Simulation summary

At the HISS level, Zr<sub>2</sub>VCr (#166) shows a calculated E<sub>g</sub> of 0.00 eV. According to TM, Ba2Sb (Fm-3m) (on the lattice of Ba2As) has a calculated E<sub>g</sub> of 0.00 eV. According to r2SCAN+SOC, MgLaPd2 (R-3m) has a calculated E<sub>g</sub> of 0.00 eV. According to r²SCAN, NbWSe<sub>2</sub>Te<sub>2</sub> (#187) has a calculated E<sub>g</sub> of 0.00 eV. At the HISS level, HfTaNbC<sub>2</sub> (#5) shows a calculated E<sub>g</sub> of 0.00 eV. At the LAK level, YScAlN<sub>3</sub> (#156) (under uniaxial strain of +2% in the [0001] direction, other dimensions fixed) shows a calculated E<sub>g</sub> of 1.01 eV. At the mBJ level, SrCuH<sub>3</sub> (#36) (under 10 GPa pressure) shows a calculated E<sub>g</sub> of 2.25 eV. At the PBEsol+D3(BJ) level, AgBC4P3N (R3m) shows a calculated E<sub>g</sub> of 3.15 eV. At the ωB97X level, zinc-blende ZnS (biaxially strained by -0.5% in the (111) plane) shows a calculated E<sub>g</sub> of 8.06 eV. In the lab, unstrained ZnS (sphalerite, F-43m) shows a band gap of 3.6 eV (at Γ). At the HSE06 level, rutile germanium oxide (#136) (uniaxially strained by -2% along [001]) shows a calculated E<sub>g</sub> of 3.93 eV. As measured, unstrained GeO2 (rutile, P42/mnm) has a band gap of 4.6 eV (single crystal, spectroscopic ellipsometry). According to HISS, In<sub>3</sub>AlP<sub>3</sub>Sb (#160) has a calculated E<sub>g</sub> of 1.27 eV. At the GAM level, LaRh<sub>3</sub>Al<sub>2</sub> (#191) shows a calculated E<sub>g</sub> of 0.00 eV. At the HSE06 level, lanthanum yttriate (#187) shows a calculated E<sub>g</sub> of 3.17 eV. At the HSE06 level, KSrHgBi (#216) shows a calculated E<sub>g</sub> of 1.06 eV. At the r²SCAN level, SrTiF<sub>5</sub> (#15) (under 3 GPa pressure) shows a calculated E<sub>g</sub> of 0.99 eV. At the PBEsol0 level, cubic titanium(IV) sulfide (#227) shows a calculated E<sub>g</sub> of 0.65 eV. In the lab, TiS2 (C6, P-3m1) shows an optical gap of 0.7 eV (298 K, Ti1+xS2, x near 0). At the r2SCAN+rVV10 level, Ta<sub>2</sub>GaC (#160) shows a calculated E<sub>g</sub> of 0.00 eV. At the HSE03 level, TiMnTe4 (P-3m1) (+0.75% shear strain between [11-20] and [0001]) shows a calculated E<sub>g</sub> of 0.00 eV. According to HSE03, TiAgGa (#38) has a calculated E<sub>g</sub> of 0.00 eV. According to HSE06, In2AlN3 (I-4m2) has a calculated E<sub>g</sub> of 1.55 eV. At the HSE06 level, Sc<sub>3</sub>As<sub>2</sub>S (#71) (under 15 GPa pressure) shows a calculated E<sub>g</sub> of 0.00 eV. According to DD-RSH-CAM, Ba<sub>2</sub>SrBi<sub>2</sub> (#164) has a calculated E<sub>g</sub> of 0.57 eV. At the mBEEF level, LaRh2Zn2B (P4/mmm) shows a calculated E<sub>g</sub> of 0.00 eV. According to HSE12s, CdAg (#141) has a calculated E<sub>g</sub> of 0.00 eV. Experiment gives CdAg (Pm-3m) a band gap of 0 eV (metallic, no gap).